DFT results

crystal & space group & case & functional & remark & result & measured \\
\hline
Ni3RuSi4 & Pm & - & DFT-r2SCAN & - & bulk modulus 196 GPa & - \\
KMgBO3 & P213 & neutral B vacancy & DFT-r2SCAN & - & change of the net moment by a vacancy 1 μB & - \\
ZnSiO3 & Ibam & hydrogen interstitial & the study of a defect (r2SCAN, against HSE06's band edges) & - & defect's formation energy in mid-gap, under the growth that favours it 0.66 eV & - \\
WO3 & P21/c & - & DFT-HSE06 & - & calculated band gap 3.1 eV & WO3 (phase not stated): band gap = 2.8 eV (indirect, approximate) \\
YMg5Pd6(120) surface & Cmmm & - & DFT-r2SCAN & - & surface energy 1.2 J/m² & - \\
SrBi3 & Pm-3m & (111) surface & DFT-PBEsol & - & surface energy 0.5 J/m² & - \\
LaRu3B2 & P6/mmm & (11-21) surface & DFT-r2SCAN & on (11−21), O next to La and Ru, H to Ru & energy of H2O's fragments side by side in r2SCAN -1.93 eV & - \\
Ti3P & Cmcm & - & DFT-r2SCAN & - & shear modulus 72 GPa; Young's modulus 185 GPa & - \\
Sc5Ge2Te2 & Cmce & - & DFT-r2SCAN & - & elongation of the equilibrium shape 1; flatness of the equilibrium shape 2.063; share of the equilibrium shape on its main form of face 48 %; mean surface energy of the equilibrium shape 0.74 J/m²; formation energy of a 5 nm particle -0.953 eV per atom; sphericity of the equilibrium shape 0.84 & - \\
Li2SrCoO4 & I-42m & (110) surface & DFT-r2SCAN & may be polar & surface energy 1.0 J/m² & - \\
V3Cr3C & Fd-3m & - & DFT-r2SCAN & - & volume 11 Å³ per atom & - \\
cubic ZrOS & - & - & DFT-HSE06 & - & calculated least direct gap 4.26 eV; calculated band gap with spin-orbit coupling 3.49 eV; density 4.99 g/cm³; energy above competing phases -21 meV/atom & density = 4.87 g/cm³ (cubic) \\
Sc3Si2 & P4/mbm & - & DFT-r2SCAN & - & density 3.27 g/cm³; energy above competing phases 54 meV/atom; cohesive energy 5.05 eV/atom; states at Fermi level 0.75 per eV per atom & - \\
ordered Ga2Ge0.875Si0.125S & I-4 & - & r2SCANh & - & formation energy -0.4 eV per atom & - \\
PtZn7Ge8As12P4 & P1 & - & DFT-r2SCAN & - & formation energy -0.2 eV per atom & - \\
Nb2Cr2C3(0001) surface & R-3m & non-spin-polarized & r2SCAN+rVV10 & - & surface energy 2.5 J/m² & - \\
CaPdPb & P-62m & - & DFT-r2SCAN & - & volume 23 Å³ per atom & volume = 23.00 Å³/atom (diffraction) \\
Ti6O11(OH)2 & C2/m & - & DFT-r2SCAN & - & formation energy -3.0 eV per atom & - \\
Ag2CdSnSe3S(11-2) surface & Cm & - & DFT-r2SCAN & - & surface energy 0.4 J/m² & - \\
Zn16PSe15(041) surface & Cm & - & DFT-r2SCAN & - & surface energy 0.4 J/m² & - \\
YHf2B6 & P6/mmm & - & DFT-r2SCAN & - & density 8.93 g/cm³; energy above competing phases -5 meV/atom; cohesive energy 6.94 eV/atom; states at Fermi level 0.15 per eV per atom & - \\
AgZnPO4 & P63 & (11-20) surface & DFT-r2SCAN & perhaps lowered by a distortion & surface energy 0.6 J/m² & - \\
Li7O2Br2Cl & I4/mmm & - & DFT-r2SCAN & - & density 2.82 g/cm³; energy above competing phases 17 meV/atom; cohesive energy 3.62 eV/atom & - \\
Hf2Te3(10-11) surface & R-3 & - & DFT-r2SCAN & - & surface energy 0.6 J/m² & - \\
Hf4BN3 & Pm-3m & dilute Cu solute & DFT-r2SCAN & - & heat of solution of Cu 1.88 eV; heat of solution of Cu at saturation 2.10 eV; change of volume by one atom of Cu 7.1 Å³; excess of the heat at saturation over that from the element 0.22 eV & - \\
CaAl3 & P63/mmc & - & DFT-r2SCAN & - & formation energy -0.3 eV per atom & - \\
Zr2Ga3C4(0001) surface & P63/mmc & - & DFT-r2SCAN & - & surface energy 0.7 J/m² & - \\
LaGaSn & P3m1 & - & r2SCAN+rVV10 & - & magnetic moment 0.0 μB per atom & - \\
MgWO4 & Cmmm & - & DFT-r2SCAN & - & shear modulus 85 GPa; Young's modulus 217 GPa & - \\
CuCdAlS3 & Cm & - & DFT-r2SCAN & - & density 4.05 g/cm³; energy above competing phases 28 meV/atom; cohesive energy 3.79 eV/atom & - \\
Ni6PtSb & Fm-3m & - & DFT-r2SCAN & - & formation energy -0.1 eV per atom & - \\
MnP4 & Cc & - & DFT-r2SCAN & - & density 4.10 g/cm³; energy above competing phases -68 meV/atom; cohesive energy 3.70 eV/atom & MnP4 (monoclinic, eight-layer stacking variant, C2/c): density = 4.09 g/cm³ (directly measured density) \\